Calculated properties

[r²SCAN] Ru4Pt4Sb in I41/amd: formation energy = -0.09 eV per atom
[r2SCAN+rVV10] Tl2AgAuCl4 in P42/mcm: atomic volume = 25.6 Å3/atom
[r2SCAN+rVV10] Zr5S9Cl2 in C2/m: atomic volume = 23.9 Å3/atom
[a test of r2SCAN+U's magnetic order (no splitting calculated)] TiOF in P21/c: average altermagnetic spin splitting (HSE06) = 0.000 eV
[r²SCAN] Eu2RhPd in Amm2: atomic volume = 23.6 Å3/atom
[r2SCAN+U] KMnFe4O8 in C2/m: ρ = 4.29 g/cc, ΔE vs. competing phases = 55 meV/atom
[r²SCAN] LaHSe in P-6m2: magnetic moment per atom = 0.00 μB per atom
[r²SCAN] YRh3C in Pm-3m: G-modulus = 82 GPa, Young modulus = 218 GPa
[r2SCAN+U] Li2Fe3O4(AsO4) in Imm2: largest atomic magnetic moment = 3.79 μ_B, magnetisation μ_0M = 0.41 T, FM stabilisation energy against the most favourable competing order = -245 meV per magnetic atom
[PBE] MgZnS2 in Pna21: atomic volume = 21.6 Å3/atom
[HSE06] LuHCl2 in P63/mmc: calculated minimum direct band gap = 5.38 eV
[r2SCAN+rVV10] Ca2BeWN4 in C2: magnetic moment per atom = 0.00 μB per atom
[r²SCAN] LiTl2AlF6 in P4/mmm: magnetic moment per atom = 0.00 μB per atom
[r²SCAN] SrFeO2Cl in Pnna: magnetic moment per atom = 0.00 μB per atom
[r2SCAN+D4] Te6Br2Cl2 in P-1: ρ = 4.67 g/cc, ΔE vs. competing phases = 44 meV/atom
[r²SCAN] hcp YH3 in P63cm: atomic volume = 9.6 Å3/atom; vs experiment: YH3 (P-3c1): volume = 9.57 Å³/atom (diffraction)
[r²SCAN] MnCoIrSi in P42/mmc: calculated E_g = 0.00 eV
[HSE06] PbLa3Se3 in C2: calculated minimum direct band gap = 0.51 eV
[HSE06] Sr3AlO4F in I4/mcm: calculated E_g = 5.92 eV
[r2SCAN+rVV10] CuCl in Cmme: atomic volume = 21.0 Å3/atom; vs experiment: CuCl (P63mc): volume = 21.25 Å³/atom (diffraction)
[PBE] RbNa2SbS4 in I-42m: magnetic moment per atom = 0.00 μB per atom
[r2SCAN+U] K2Tl2Ni3Cl10 in C2/m: formation energy = -1.35 eV per atom
[PBE0] Na3RhH4 in I4/mmm: calculated E_g = 2.15 eV
[HSE06] La2CrO6 in Ccce: calculated minimum direct band gap = 3.13 eV; vs experiment: La2CrO6 (C2/c): band gap = 2.39 eV (powder, diffuse reflectance absorption edge)
[r2SCAN+U] MnFeO3(OH) in P21: formation energy = -1.58 eV per atom
[r2SCAN+rVV10] RbNiBr3 in P63/mmc: atomic volume = 28.2 Å3/atom; vs experiment: volume = 28.40 Å³/atom (diffraction)
[r2SCAN+rVV10] ThUSb4 in P4mm: atomic volume = 28.5 Å3/atom
[PBE] CeYCSe in R3m: atomic volume = 20.9 Å3/atom
[HSE06] HoBS3 in P63/m (remark: 4f levels left out): calculated minimum direct band gap = 2.91 eV
[r2SCAN+U] Li2CaTiO4 in I-42m: ρ = 3.09 g/cc, ΔE vs. competing phases = 33 meV/atom
[r2SCAN+rVV10] CrCl2 in P21/c: largest atomic magnetic moment = 3.40 μ_B, magnetisation μ_0M = 0.00 T, FM stabilisation energy against the most favourable competing order = -29 meV per magnetic atom; vs experiment: CrCl2 (distorted rutile, Pnnm): ordered moment = 3.86 μB (for Cr)
[r2SCAN+U] BaU2O7 in I41/amd: calculated minimum direct band gap = 2.66 eV